- CH₃N₃O₂S [P1̄, no. 2]: r2SCAN+D3(BJ)-ATM volume 11.2 Å³/atom; vs observed: volume 11.45 Å³/atom (120 K, diffraction)
- FeGa3 [P42/mnm]: DFT (r2SCAN) volume 15.5 Å³/atom; vs observed: volume 16.12 Å³/atom (diffraction)
- Sc2Ti3N4 [P-3m1], -1% biaxial strain in the (0001) plane: DFT (r2SCAN) volume 11.1 Å³/atom
- 1T-TiSe₂, at 4 GPa, starting from the P3̄c1 structure: r2SCAN+D3(BJ) volume 20.0 Å³/atom; vs observed: TiSe2 (P-3m1) at ambient pressure: volume 21.60 Å³/atom (diffraction)
- Pb3CdSSe3 [P4mm], -1% biaxial strain in the (001) plane: PET-OMat-S (machine-learned potential) volume 27.5 Å³/atom
- PbCd2SeTe2 [P3m1], at 2 GPa: PET-OMAD-S (machine-learned potential) volume 33.7 Å³/atom
- RbScS₂ [P6₃/mmc, no. 194]: MACE-MPA-0 (machine-learned potential) volume 24.7 Å³/atom; vs observed: RbScS2 (R-3m): volume 23.98 Å³/atom (293 K, diffraction)
- Ba₂Al₂O₅ [P4/mmm, no. 123], at a pressure of 20 GPa: rigid-ion Morse (force field) volume 11.8 Å³/atom